Computed values

* tetragonal CaPbHfTiO6 (P-42c): PBEsol+U volume per atom 12.6 Å³ per atom
* hexagonal ordered MnS0.5Se0.5 (P-6m2), at 5 GPa: DFT-PBEsol volume per atom 14.0 Å³ per atom
* monoclinic PtHgO2 (P21/c), uniaxial [010] strain of -2%: DFT-PBEsol volume per atom 14.8 Å³ per atom
* antifluorite Rb2Se (Fm-3m), at 4 GPa: DFT-PBEsol volume per atom 35.2 Å³ per atom [experimental value: Rb2Se (Fm-3m) at ambient pressure: volume 42.97 Å³/atom (diffraction)]
* hexagonal CoPd (P-6m2): DFT-PBEsol volume per atom 12.8 Å³ per atom
* trigonal CdPbSeTe (P3m1): DFT-PBEsol volume per atom 36.7 Å³ per atom
* CeNO4 (Cmcm): MACE-MPA-0 (machine-learned potential) volume per atom 17.3 Å³ per atom
* orthorhombic HfSnO4 (Cmmm), (001)-plane biaxial strain: +2%: DFT-PBEsol volume per atom 12.7 Å³ per atom
* orthorhombic ordered In0.4Ga0.2Al0.4P (Imm2): DFT (LDA) volume per atom 21.7 Å³ per atom
* Na2La2Ti3O10 (I4/mmm), at 8 GPa: DFT-PBEsol volume per atom 11.6 Å³ per atom [experimental value: Na2La2Ti3O10 (I4/mmm) at ambient pressure: volume 12.36 Å³/atom (diffraction)]
* rhombohedral Co2Ni2Al3 (R-3m), (0001)-plane biaxial strain: +2.4%: DFT-PBEsol volume per atom 12.4 Å³ per atom
* Cu3Ni (Pm-3m): SevenNet-0 (machine-learned potential) volume per atom 11.6 Å³ per atom
* trigonal MgZn2O3 (P3m1), (0001)-plane biaxial strain: +1.5%: rigid-ion Morse (force field) volume per atom 12.0 Å³ per atom
* orthorhombic HfAg5Sn2 (Pmm2): DFT-PBEsol volume per atom 18.7 Å³ per atom
* 24R-ZnS (R3m), -1.5% biaxial strain in the (11-20) plane: PET-OMat-S (machine-learned potential) volume per atom 19.8 Å³ per atom [experimental value: unstrained ZnS (P63mc): volume 19.81 Å³/atom (diffraction)]
* 2H-GaP, (0001)-plane biaxial strain: +0.75%: GFN1-xTB (tight binding) volume per atom 22.8 Å³ per atom [experimental value: unstrained GaP (F-43m): volume 20.24 Å³/atom (diffraction)]
* LiPd2Sb (Fm-3m): DFT-PBEsol volume per atom 15.5 Å³ per atom
* orthorhombic SrZrO3 (Pnma), uniaxial [010] strain of -3%: rigid-ion Morse (force field) volume per atom 13.8 Å³ per atom [experimental value: unstrained SrZrO3 (Pnma): volume 13.79 Å³/atom (diffraction)]
* tetragonal ordered Hf0.25Ti0.75S2 (P4/mmm), at 5 GPa: PET-OMat-S (machine-learned potential) volume per atom 17.6 Å³ per atom
* cubic Mn (Im-3m): DFT-PBEsol (remark: not the ground state) volume per atom 10.5 Å³ per atom [experimental value: Mn (I-43m): volume 12.20 Å³/atom (diffraction)]
* L10 AuCu (P4/mmm), (001)-plane biaxial strain: +1%: rev-vdW-DF2 volume per atom 14.8 Å³ per atom [experimental value: unstrained AuCu (P4/mmm): volume 14.39 Å³/atom (diffraction)]
* orthorhombic WMo2ReS8 (Pmm2), uniaxial [100] strain of +1%: PBE+D3(BJ) volume per atom 17.3 Å³ per atom
* orthorhombic InSb (Immm), (100)-plane biaxial strain: -0.5%: DFT-PBE volume per atom 28.3 Å³ per atom [experimental value: unstrained InSb (F-43m): volume 34.12 Å³/atom (diffraction)]
* trigonal ordered InTe0.25Se0.25S0.5 (P3m1): MACE-MPA-0+D3(BJ) (machine-learned potential) volume per atom 29.8 Å³ per atom
* cubic ZrC: DFT-PBE volume per atom 13.1 Å³ per atom [experimental value: volume 12.98 Å³/atom (298 K, diffraction)]
* hexagonal MgS (P63mc): SevenNet-l3i5 (machine-learned potential) volume per atom 23.1 Å³ per atom [experimental value: MgS (Fm-3m): volume 17.61 Å³/atom (diffraction)]
* orthorhombic Ti2N2S (Cmc21), at 4 GPa: DFT-PBEsol volume per atom 16.0 Å³ per atom
* tetragonal CoSi2 (I4/mmm): GFN1-xTB (tight binding) volume per atom 12.9 Å³ per atom [experimental value: CoSi2 (Fm-3m): volume 12.87 Å³/atom (diffraction)]
* monoclinic ZrTa2Mo3C6 (P2/m), (001)-plane biaxial strain: +1.6%: PET-MAD-S 1.6 (machine-learned potential) volume per atom 11.1 Å³ per atom
* rhombohedral K4CdP2 (R-3m): MACE-MPA-0 (machine-learned potential) volume per atom 35.8 Å³ per atom
* tetragonal KCuH2S2 (P-4m2), at 8 GPa: DFT-PBEsol volume per atom 13.7 Å³ per atom
* rhombohedral ordered In0.5Ga0.5AlO3 (R3): RPBE volume per atom 10.4 Å³ per atom